Computed values

[TASK] In₂ZrCl₆ (space group P-31m), under 4.5 GPa: calculated smallest direct gap = 1.892 eV
[HSE06 hybrid DFT] Ta4Ru2NiAl9 (space group P4mm): elastic constant C33 = 228.9 GPa, elastic constant C44 = 93.82 GPa, Poisson's ratio (Hill average) = 0.302, longitudinal speed of sound in a polycrystal = 5.632 km/s, transverse speed of sound in a polycrystal = 3.001 km/s, elastic Debye temperature = 403.8 K
[HSE06 hybrid DFT] MgCu2SiSSe3 (space group Cm): calculated smallest direct gap = 2.218 eV, hole mass (harmonic mean over directions) = 0.508 m_e
[SevenNet-l3i5 (machine-learned potential)] Hf₃Zr₃FeBi₂ (space group P-62m): volume = 21.9 Å³ per atom
[HSE06 hybrid DFT] Ca₂AlNS₂ (space group Cmc2₁) (remark: doubtful): electron effective mass = 0.72 electron masses
[PBE0] Ga2SeS (space group P2/m), -1% uniaxial strain along [010]: calculated smallest direct gap = 3.166 eV
[mBEEF] Mg₃HgZnS₅ (space group R3m): electron effective mass = 0.27 electron masses
[HSEsol] Al₂STe₂ (space group Imm2): calculated smallest direct gap = 3.344 eV, hole mass (harmonic mean over directions) = 0.553 m_e
[HSE06 hybrid DFT] carbon dioxide-V: bulk modulus = 161 GPa; vs experiment: bulk modulus 114 GPa (V (partially collapsed β-cristobalite), EOS fit to data up to 120 GPa, XRD equation of state)
[HSE12s] Ti₂S₃Te (space group P3m1), under 4 GPa: density of states within about 0.2 eV of the Fermi level = 0.241 states/eV per atom
[PBEsol+U] In₂VF₆ (space group C2/m): largest spin moment on one atom = 1.079 μB
[BEEF-vdW] Al₅C₃N (space group P6₃mc): volume = 11.5 Å³ per atom; vs experiment: volume 11.22 Å³/atom (diffraction)
[r2SCAN meta-GGA] Mn₂CoSi (space group F-43m): density = 6.648 g/cm³, mean distance to the nearest neighbour = 2.518 Å, lattice constant a = 5.816 Å, mean distance from the Si site to its 8 nearest neighbours = 2.518 Å
[r2SCAN meta-GGA] Pb3Hg2S4Se (space group I-4m2), on the lattice of Cd3Hg2S4Se (remark: doubtful): electron effective mass = 0.54 electron masses
[r2SCAN+rVV10] Mo₃IrPtAl₃ (space group P3), 58% unlike-species pairs, P3 ordering: density of states within about 0.4 eV of the Fermi level = 0.728 states/eV per atom, energy relative to the R3 order = -5.713 meV/atom
[rVV10] C₂As₂F₁₂N₂Te₄ (space group P2₁/c), under 4 GPa: volume = 16.0 Å³ per atom
[HSEsol] Nb₁₀W (space group C2/m): calculated band gap = 0.00 eV
[OFR2] Ni4VSi3 (space group Cmm2): density of states within about 0.2 eV of the Fermi level = 0.702 states/eV per atom
[HSE06 hybrid DFT] PbPd₆Bi (space group P4/mmm): calculated band gap = 0.00 eV
[r2SCAN meta-GGA] Nb3Mo2Rh (space group Cmmm): density of states within about 0.4 eV of the Fermi level = 0.648 states/eV per atom
[PET-OMat-S (machine-learned potential)] Ni₂ZnSn₄ (space group R-3m): formation energy = -0.17 eV per atom
[r2SCAN meta-GGA] C4H7BrINSe2 (space group Cc), on the lattice of C4H7BrINS2 (remark: doubtful): hole mass (harmonic mean over directions) = 2.745 m_e
[PET-OMat-S (machine-learned potential)] TiMoTaC₃ (space group P3m1), under 8 GPa: volume = 10.4 Å³ per atom
[r2SCAN meta-GGA] ZrIr₆Al (space group P4/mmm), under uniaxial strain of +1% in the [001] direction: density of states within about 0.2 eV of the Fermi level = 0.822 states/eV per atom, energy relative to the unstrained cell = 1.036 meV/atom, uniaxial stress, positive in tension = 2.107 GPa
[vdW-DF2] Sc₂STe₂ (space group R-3m): calculated band gap = 0.37 eV
[SevenNet-0 (machine-learned potential)] Zr₈Co₂N (space group C2/m), under uniaxial strain of +2.4% in the [010] direction: energy relative to the unstrained cell = 2.500 meV/atom, uniaxial stress, positive in tension = 1.743 GPa
[MACE-MPA-0 (machine-learned potential)] Sc₅Ni (space group P6₃/mmc): lowest optical phonon at the zone centre (negative if imaginary) = -42.32 cm⁻¹
[r2SCAN+D3(BJ)] W3Se4STe (space group Cm), at 1 GPa: lattice constant a = 13.14 Å, lattice constant b = 3.309 Å, lattice constant c = 10.19 Å, density = 9.223 g/cm³, mean distance to the nearest neighbour = 2.503 Å, shortest distance from Te to its first shell of neighbours = 2.708 Å
[HSE06 hybrid DFT] C15 ScAl₂ (space group Fd-3m), cell parameters taken from UAl₂: density of states within about 0.2 eV of the Fermi level = 0.488 states/eV per atom
[MACE-MPA-0 (machine-learned potential)] chromium trihydride (CrH₃) (space group Pm-3m): bulk modulus = 127 GPa
[mTASK] wolframite-type nickel molybdate, under 10 GPa: magnetic moment = 0.33 μB per atom
[HSE06 hybrid DFT] Na2Hg2CaBi2 (space group R-3m), +1% biaxial strain in the (0001) plane: volume = 30.7 Å³ per atom